First-principles data

Formula  Symmetry  System  Functional  Remark  Result  measured
ordered W0.5Mo0.5S2  -  two-dimensional (2D) nanosheet, in-plane uniaxial ε = +1%, ⊥ shortest lattice translation  GFN1-xTB (tight binding)  without LO-TO splitting  ω_max(Γ) 431 1/cm  -
AgCdC12  P6/mmm  -  PBE  -  volume per atom 15.6 Å^3/atom  -
ordered Sc0.5Ga0.5N  R-3m  -  TPSS  -  volume per atom 10.5 Å^3/atom  -
niobium tungsten sulfide NbWS4  Cm  -  r2SCAN+D3(BJ)  -  minimum distance from S to its nearest neighbors 2.405 Å; distance from S to its farthest first-shell neighbor 2.472 Å  -
AsGa6N3P2  P31m  -  LDA  -  formation energy from the elements -0.28 eV per atom  -
strontium tantalum tin oxide Sr2TaSnO6  Fm-3m  -  MACE-MPA-0 (machine-learned potential)  -  Hill-averaged shear modulus GH 65.02 GPa; polycrystalline Young's modulus (Hill) 163.5 GPa; elastic stiffness c11 228.7 GPa; elastic stiffness c12 54.13 GPa; elastic stiffness c44 53.31 GPa; Hill-averaged Poisson ratio 0.257  -
Ba-Al compound BaAl4  I4/mmm  ε_biax = -1.5% in the (100) plane  PBE  -  length of lattice vector c 11.15 Å; theoretical density 3.495 g/cm³; average nearest-neighbour interatomic distance 2.841 Å; minimum distance from Ba to its nearest neighbors 3.495 Å; distance from Ba to its farthest first-shell neighbor 3.638 Å; out-of-plane strain normal to (100) 1.094 %  unstrained BaAl4 (I4/mmm): density = 3.54 g/cm³ (X-ray density); unstrained BaAl4 (body-centred tetragonal, I4/mmm): a = 4.54, c = 11.16 Å
Si5GeN8  Cc  +2% biaxial strain in the (001) plane  HSE06@PBE  -  calculated VBM–CBM gap 5.35 eV  -
tantalum niobium carbide TaNbC  P3m1  -  PBEsol  -  formation energy from the elements -0.61 eV per atom  -
2H-carborundum  P63mc  ε_biax = -0.75% in the (0001) plane  LDA  -  average electron effective mass 0.35 m0  unstrained SiC (6H, P63mc): electron mass = 0.69 m_e
hafnium tungsten nitride HfWN2  P-6m2  -  PET-OMAD-S (machine-learned potential)  -  softest optical mode frequency at q = 0 (negative if unstable) 109.5 1/cm  -
CLi4O6Ti  C2  ε_biax = -3% in the (001) plane  MACE-MPA-0 (machine-learned potential)  -  volume per atom 10.2 Å^3/atom  -
cubic scandium(III) nitride  -  -  MS2  -  volume per atom 11.4 Å^3/atom  volume = 10.94 Å³/atom (diffraction)
GeSi3Sn2  P3m1  -  PET-OMat-S (machine-learned potential)  -  K0 54 GPa  -
Mn-Cu compound Mn2Cu3  I4/mmm  ε_[100] = -0.5%, uniaxial  PBEsol  -  net magnetic moment μ 1.47 μ_B/atom  -
As2O5 (arsenic anhydride)  Fdd2  under biaxial strain of +2.4% in the (100) plane, other dimensions fixed  PBEsol  -  strain-induced change in total energy 1.885 meV atom⁻¹; average in-plane normal stress (+ tensile, − compressive) 1.134 GPa  -
InGaAlSb3  Imm2  +0.5% uniaxial strain along [001]  PBEsol  -  a-axis lattice constant 4.427 Å; b lattice parameter 4.434 Å; length of lattice vector c 18.79 Å; theoretical density 5.193 g/cm³; average nearest-neighbour interatomic distance 2.691 Å; minimum distance from Ga to its nearest neighbors 2.665 Å  -
Rh-Pt-Cu compound RhPtCu6  P-6m2  -  PET-OMat-S (machine-learned potential)  -  elastic stiffness c44 43.38 GPa  -
ordered SnS1.75Se0.25  Pm  -  PBE+D3(BJ)  -  formation energy from the elements -0.51 eV per atom  -
TiO2 (titanium(IV) oxide)  P42/nmc  keeping the HfO2 lattice  HSE06  -  calculated minimum direct energy gap 3.550 eV  unstrained TiO2 (anatase, I41/amd): smallest direct gap = 3.5 eV
AlPS4  P-42c  -  rev-vdW-DF2  without LO-TO splitting  ω_max(Γ) 570 1/cm  -
Ba3ZrHf2O9  P4/mmm  -  MACE-MPA-0 (machine-learned potential)  -  softest optical mode frequency at q = 0 (negative if unstable) 65.67 1/cm  -
rock-salt yttrium monoantimonide  Fm-3m  P = 3 GPa  r2SCAN  -  volume per atom 28.6 Å^3/atom  YSb (Fm-3m) at ambient pressure: volume = 29.28 Å³/atom (diffraction)
double perovskite La2LiO6Ru  -  ε_[010] = -1.5%, uniaxial  MACE-MPA-0 (machine-learned potential)  not the ground state  strain-induced change in total energy 0.560 meV atom⁻¹; longitudinal stress in uniaxial tension (+) or compression (−) -0.981 GPa  -